Crystal & Symmetry & Theory & Formation energy [eV per atom] & measured \\
\hline
Cd2MoO4(SeO3) & P21 & HSE & -1.42 & - \\
Ce$_{2}$Cs$_{2}$Se$_{5}$ & Cmce & r2SCAN+rVV10 & -1.78 & - \\
Nb$_{6}$Ca$_{3}$O$_{11}$ & P$\bar{3}$m1 & r2SCAN+rVV10 & -2.80 & - \\
ZrHfC$_{2}$ & P4/mmm & r2SCAN+rVV10 & -1.07 & - \\
Ga$_{7}$PdCa$_{2}$ & P$\bar{4}$m2 & r²SCAN & -0.52 & - \\
Bi$_{4}$Sr$_{8}$H$_{2}$O & I4/mmm & r²SCAN & -1.33 & - \\
Ti$_{3}$Zr$_{3}$N & Fd$\bar{3}$m & r²SCAN & -0.53 & - \\
Ba3Mo2O7 & I4/mmm & r2SCAN0 & -2.71 & - \\
In$_{2}$Cd$_{4}$O$_{7}$ & P6$_{3}$/mmc & r²SCAN & -1.40 & - \\
Hf2AlSi & Amm2 & r²SCAN & -0.67 & - \\
Pd$_{9}$Mn$_{7}$ & I4/mmm & r²SCAN & -0.52 & - \\
WTaAgO$_{6}$ & Ima2 & r2SCAN+rVV10 & -2.24 & - \\
Pd$_{6}$AgTbO$_{8}$ & Pm$\bar{3}$ & r²SCAN & -1.08 & - \\
VAl12 & Im-3 & r²SCAN & -0.07 & - \\
Ca5Si2O8(SO4) & Pnma & r²SCAN & -3.04 & - \\
pyrochlore Ti$_{2}$Gd$_{2}$O$_{7}$ & - & r²SCAN & -3.59 & formation enthalpy = -3823 kJ/mol (high-temperature oxide melt solution calorimetry) \\